CsCr3O8 (Pnma): theory against experiment

Volume. Calculations give 15.46 Å³/atom with r2SCAN+U. Measurements give 15.12 Å³/atom (diffraction).